DFT results

We ran r²SCAN on CaMnPb [P-62m] and found that its density is 6.55 g/cm³, its energy above competing phases is 60 meV/atom, its cohesive energy is 3.09 eV/atom and its states at Fermi level is 0.05 per eV per atom.
We ran HSEsol on AgHg2InTe4 (silver mercury indium telluride) [I-42m, #121] and found that its volume is 33.4 Å³/atom.
We ran r2SCANh on AgAuO2 [P21/c] and found that its magnetic moment is 0.00 μB/atom.
We ran PBE on BaCaSnS4 [I-4] and found that its calculated band gap is 2.56 eV.
When LaRhIn2 intermetallic [Cmcm, #63] is calculated with PBE, the volume is 23.6 Å³/atom. Experimentally, it has a volume of 22.85 Å³/atom (diffraction).
We ran HSE06+D3 on NbLi2Se2Br [R-3m, #166] and found that its magnetic moment is 0.00 μB/atom.
When Ti6K2O12S [C2/m, #12] is calculated with r2SCAN+rVV10, the volume is 13.6 Å³/atom.
We ran r2SCAN+U on Ba4Fe4O9 (barium iron oxide) [Cmm2, #35] and found that its largest atomic moment is 3.90 μB, its magnetisation is 0.00 T and its lead of parallel spins over the best other order is -182 meV per magnetic atom.
When YScPdCu [P4/nmm] is calculated with PBEsol, the density is 6.75 g/cm³ and the states at Fermi level is 0.76 per eV per atom.
When S2Br2 [Aea2] is calculated with r2SCAN+D4, the density is 3.14 g/cm³ and the energy above competing phases is -21 meV/atom.
We ran r2SCAN+rVV10 on CaSr3SiI4 [C2/m, #12] and found that its magnetic moment is 0.00 μB/atom.
We ran r2SCAN+D4 on (NH2S2Cl)2(S2Cl2)(Cl2)2 [C2] and found that its volume is 22.6 Å³/atom.
We ran r²SCAN on NbTbKRbO5 [P4/nmm, #129] and found that its density is 5.16 g/cm³ and its energy above competing phases is 29 meV/atom.
When Na4SiO4 [P-421c] is calculated with PBE, the volume is 13.3 Å³/atom. Experiment gives Na4SiO4 (P-1) a volume of 12.71 Å³/atom (diffraction).
We ran r2SCAN+U ΔSCF estimate, scaled to measurement on calcium aluminum silicon nitride [Cc, #9] and found that its estimated energy of Eu²⁺'s lowest 4f-5d absorption is 2.24 eV.
We ran PBE on DyPd2Ga intermetallic [P6_3/mmc, #194] (remark: 4f levels left out) and found that its calculated band gap is 0.00 eV.
We ran PBEsol on CuSe2O5 [C2/c] and found that its strongest hopping in the frontier d bands is 0.164 eV, its spread of the frontier d orbitals' levels is 0.00 eV, its width of the frontier d band is 0.86 eV and its dimensions in which the strong hoppings join the ions is 1.
When Mn6FeGe2 (manganese iron germanide) [P4_2/mnm, #136] is calculated with r²SCAN, the largest atomic moment is 3.50 μB, the magnetisation is 0.00 T, the size of the spin polarisation at Fermi level is 0.0 % and the lead of parallel spins over the best other order is -78 meV per magnetic atom.
When PbEuSe2 (lead europium selenide) [P4/mmm, #123] is calculated with r²SCAN, the shear modulus is 28 GPa and the Young's modulus is 70 GPa.
When lutetium hydride oxide [P4/nmm, #129] is calculated with vdW-DF-cx, the magnetic moment is 0.00 μB/atom.
When Sn3Ir2Te3 (tin iridium telluride) [R-3, #148] is calculated with r²SCAN, the formation energy is -0.42 eV/atom.
We ran HSEsol on defect chalcopyrite CdGa2Se4 [I-4] and found that its calculated band gap is 2.37 eV. When it is measured, the band gap is 2.47 eV (powder, 295 K, diffuse reflectance).
We ran HSEsol on RbLiZn3S4 (rubidium lithium zinc sulfide) [I-4m2, #119] and found that its magnetic moment is 0.00 μB/atom.
When LiSrAlSb2 (lithium strontium aluminum antimonide) [P3m1, #156] is calculated with r2SCAN+rVV10, the formation energy is -0.76 eV/atom.